Simulation summary

AlAs2Ga6P5 (R3m); r2SCAN+D3(BJ)-ATM; computed smallest direct gap: 1.694 eV
BrCl4Cs2OTa (I4mm); r2SCAN0; computed smallest direct gap: 4.573 eV
zinc indium selenide (ZnIn2Se4) (P-42m); r²SCAN; computed smallest direct gap: 1.377 eV; vs lab value: ZnIn2Se4 (alloy, I-42m): smallest direct gap 1.82 eV
ordered In0.25Ga0.75P (P3m1); r2SCAN0; computed smallest direct gap: 2.602 eV
SSeTl (P21/c); revTPSS; computed smallest direct gap: 1.085 eV
Ba2GaO6Sb (Fm-3m); GGA-PBEsol; computed smallest direct gap: 0.468 eV
P4Sn3 (P-43m); DFT-LDA; computed smallest direct gap: 0.833 eV
Cu2Se2Sr (P-3m1); HSE; computed smallest direct gap: 1.659 eV; hole mass (harmonic mean over directions): 0.318 m_e
PF3 (Ama2), at 1.5 GPa; SCAN+rVV10; computed smallest direct gap: 6.206 eV
CsNaSeF6 (P312), +2% biaxial strain in the (0001) plane, other dimensions held; TM; computed smallest direct gap: 4.497 eV
cubic diamond (carbon); HSE; computed smallest direct gap: 6.998 eV; vs lab value: smallest direct gap 7.4 eV (diamond, 298 K)
B2InLuO6 (R-3); DD-RSH-CAM; computed smallest direct gap: 8.120 eV
chalcopyrite silver indium sulfide, -4.5% equibiaxial strain in (001); r2SCAN+D3(BJ); computed smallest direct gap: 0.809 eV; vs lab value: unstrained AgInS2 (chalcopyrite, I-42d): band gap 1.87 eV (300 K)
Be3S2Se2Zn (R3m), (0001) plane strained biaxially by -4.5%, remaining dimensions unchanged; WC; computed smallest direct gap: 2.257 eV
ordered PbS0.25Se0.5Te0.25 (R3m), pressure: 4 GPa; DD-r2SCANH; computed smallest direct gap: 0.707 eV
Ba2BiK2Sb (P-4m2), -1.5% equibiaxial strain in (100); GGA-PBEsol; computed smallest direct gap: 0.922 eV
ordered In0.5Al0.5N (R-3m), +1.6% equibiaxial strain in (11-20); DFT-LDA; computed smallest direct gap: 1.899 eV; vs lab value: In0.5Al0.5N (alloy, wurtzite, P63mc): optical gap 2.56 eV (film, sputtered on sapphire, degenerate n-type 10^20-10^21 cm-3, Burstein-Moss shifted)
O4SnZr (Cmmm), pressure: 4 GPa; QSGW; computed smallest direct gap: 5.307 eV
AsRuSe (P21/c); optB88-vdW; computed smallest direct gap: 0.855 eV
CdHfN2 (R-3m); GGA-PBEsol; computed smallest direct gap: 1.086 eV
Ba2ZnWS6 (Fm-3m); HSE; computed smallest direct gap: 0.541 eV
ordered K1.5Rb0.5GeAs2 (Cm), +2% uniaxial deformation along [100]; HSE; computed smallest direct gap: 1.811 eV
CsInBr2 (R-3m), +0.75% biaxial strain in the (0001) plane; HSE; computed smallest direct gap: 3.740 eV; energy relative to the unstrained cell: 0.219 meV/atom; mean in-plane stress, positive in tension: 0.109 GPa
NaSeTeY (I212121), +0.8% equibiaxial strain in (001); HSE; computed smallest direct gap: 3.124 eV
CaMg2N2O8 (P-3); GGA-PBEsol; computed smallest direct gap: 4.907 eV
ClH2HgN (Pmma); DFT-LDA; computed smallest direct gap: 2.799 eV
B2AsSb (P-4m2); DSH; computed smallest direct gap: 1.413 eV
chalcostibite copper antimony disulfide; DD-r2SCANH; computed smallest direct gap: 1.552 eV; vs lab value: smallest direct gap 1.6 eV (300 K, optical absorption)
LaMo2N6Y (Amm2), -1.5% equibiaxial strain in (010); r²SCAN; computed smallest direct gap: 1.152 eV
Br2ClSi (C2/m), pressure: 2 GPa; BEEF-vdW; computed smallest direct gap: 4.334 eV
PtSiTi (F-43m), +3% equibiaxial strain in (110); DD-RSH-CAM; computed smallest direct gap: 2.011 eV
AgMg2BO4 (I-42m); HSE; computed smallest direct gap: 4.222 eV; hole mass (harmonic mean over directions): 1.265 m_e